Calculations on the (100) facet of SrAuCuGe2 (I-4m2) (film thickness 4.3 Å) with PET-OMat-S (machine-learned potential) yield a surface energy σ of 0.73 J/m².
Calculations on the (10-10) surface of ScHfP2 (R-3m) (5.3 Å film) with r2SCAN meta-GGA yield a mean nearest-neighbour distance of 2.518 Å, a separation of the film's two opposite outermost atomic planes of 5.129 Å and a separation of the closest pair of atoms of 2.475 Å.
With r2SCAN meta-GGA, we obtain for Ni5PtAl2 (I4/mmm) a formation enthalpy of -0.49 eV atom⁻¹.
With r2SCAN+SOC, we obtain for the (110) facet of B19 WIr (film thickness 10.5 Å) a vacuum work function of 4.63 eV.
Calculations on bismuth substituting for sulfur (site 1 of 4) in ordered Cd0.5Zn0.5S0.5Se0.5 (Pm) (Bi doping level: 12.5%) with DFT-LDA (remark: doubtful: the moment doesn't fit the electron count, so bands are partly filled on this k-mesh) yield a total magnetic moment per cell of 0.574 μ_B and a largest local spin magnetic moment μ_spin of 0.117 μ_B.
Calculations on Sc3Ni8In (R3m) with r2SCAN meta-GGA yield a cell parameter a of 4.837 Å and a lattice parameter c of 23.75 Å.
With r2SCAN meta-GGA, we obtain for a neutral gallium-on-arsenic antisite (site 4 of 4) in GaAl6P3As4 (Imm2) (28 atoms/cell) an average nearest-neighbor outward relaxation at the defect site of 0.063 Å and a maximum host-atom displacement of 0.116 Å.
With BEEF-vdW, we obtain for a neutral vacant sulfur site (site 6 of 7) in TaW3S7Se (Pm) (24 atoms/cell) a DOS near E_F (about ±0.4 eV) of 0.320 states/eV per atom.
With r2SCAN meta-GGA, we obtain for the (10-10) surface of Hf2ZrC2N (P-3m1) (11.3 Å film) a DOS near E_F (about ±0.2 eV) of 0.304 states/eV per atom.
Calculations on the (001) facet of LaCoC (P21/c) (film thickness 11.1 Å) with DFT-LDA yield a computed band gap of 0.00 eV.
With rev-vdW-DF2, we obtain for the (110) surface of RhCu4Zn5 (P4/mmm) (6.3 Å film) (remark: doubtful: the cells may differ in a second way, such as a distortion that only some of them made, so their differences needn't come from the stated change) a vacuum work function of 4.92 eV.
With HSE06 hybrid DFT, we obtain for platinum substituting for boron in Mg3BN3 (P4/mmm) (1 in every 8 substituted) a computed largest gap near E_F of 1.127 eV, a computed HOMO-LUMO gap of 0.000 eV, a total magnetic moment per cell of 1.006 μ_B and a largest local spin magnetic moment μ_spin of 0.728 μ_B.
With DFT (PBEsol), we obtain for a neutral H interstitial in VWIr2 (P4/mmm) (32-atom cell) a DOS near E_F (about ±0.4 eV) of 0.738 states/eV per atom.
Calculations on an isolated sheet of ZrSe2 (P63mc) (1-layer-thick film) with rev-vdW-DF2 yield an ionization energy of 5.75 eV. As measured, ZrSe2 (P-3m1) has an ionisation energy of 6.12 eV (single crystal, (001) face, photoemission).
Calculations on the (11-20) facet of CoCuSn4 (R-3m) (film thickness 6.6 Å) with SOGGA yield a vacuum work function of 4.37 eV.
Calculations on neutral hydrogen in an interstitial position in AgVF6 (C2/m) (pure-element reservoirs, 32-atom supercell) with r2SCAN meta-GGA (remark: doubtful: it includes the strain energy of another functional's geometry) yield a ΔE_f of -0.36 eV.
With r2SCAN meta-GGA, we obtain for a neutral Lu interstitial in Lu3AlO6 (R-3) (40-atom cell) a total magnetic moment per cell of 1 μ_B and a largest local spin magnetic moment μ_spin of 0.123 μ_B.
Calculations on a neutral vacant germanium site (site 2 of 7) in Sn5Si2Ge7 (R3m) (pure-element reservoirs, 42-atom supercell) with HSE06 hybrid DFT (remark: doubtful: it includes the strain energy of another functional's geometry) yield a ΔE_f of 0.75 eV.
With vdW-DF-cx, we obtain for RuPt (P4/mmm) (remark: doubtful: it includes the strain energy of another functional's geometry) a formation enthalpy of 0.07 eV atom⁻¹.
Calculations on VWPd4 (P4/mmm) with DFT (PBEsol) yield a DOS near E_F (about ±0.2 eV) of 0.852 states/eV per atom.
Calculations on titanium substituting for hafnium (11-fold site) in Hf2Ge (P-62m) (1 in every 18 substituted) with r2SCAN meta-GGA yield a substitution energy of 0.40 eV.
Calculations on the (001) facet of MnP-type RhSb (film thickness 9.5 Å) with HSEsol (remark: doubtful) yield a vacuum work function of 4.85 eV.
Calculations on the (0001) facet of Ir3Rh (P63/mmc) (film thickness 11.0 Å) with r2SCAN+rVV10 yield a DOS near E_F (about ±0.2 eV) of 1.329 states/eV per atom.
Calculations on Ba substituting for Sr (3-fold site) in Sr2Ag (C2/m) (1 in 24) with r2SCAN meta-GGA yield a substitution energy of 0.10 eV.